When NbW2Al6 in C222, #21 is calculated with DFT-PBEsol, the volume per atom is 15.6 Å^3/atom. When Cu2CdO4 in I41/a, #88 is calculated with MACE-MPA-0 (machine-learned potential), the volume per atom is 11.3 Å^3/atom. We ran SevenNet-l3i5 (machine-learned potential) on HfZr2SiC4 in P3m1, #156 and found that its volume per atom is 15.1 Å^3/atom. We ran DFT-r2SCAN on LaPt2GeSb in P4/nmm, #129 and found that its volume per atom is 21.1 Å^3/atom. When Ag3AuHg2O8 in P-1, #2 (uniaxial strain ∥ [100]: -2%) is calculated with DFT-r2SCAN, the volume per atom is 12.9 Å^3/atom. We ran DFT-PBEsol on NaAc2OsSe6 in Fm-3m, #225 and found that its volume per atom is 24.7 Å^3/atom. When Pb2Cd2ZnSe5 in Cm is calculated with DFT-PBEsol, the volume per atom is 29.7 Å^3/atom. When Sn7Si2C3 in Cm, #8 is calculated with DFT-r2SCAN, the volume per atom is 22.3 Å^3/atom. When CS2 in P42/mnm, #136 (at 0.5 GPa) is calculated with HSE06+D3, the volume per atom is 27.6 Å^3/atom. We ran DFT-PBEsol on KHCl2 in R-3m, #166 and found that its volume per atom is 30.3 Å^3/atom. Measurements on HCl (Cmc21) at ambient pressure find a volume of 19.77 Å³/atom (diffraction). When HCl in Pnma, #62 (at 1.5 GPa) is calculated with HSE06+D3, the volume per atom is 17.1 Å^3/atom. We ran SevenNet-l3i5+D3(BJ) (machine-learned potential) on C12H12N2Se2 in P-1, #2 (at 3 GPa) and found that its volume per atom is 8.9 Å^3/atom.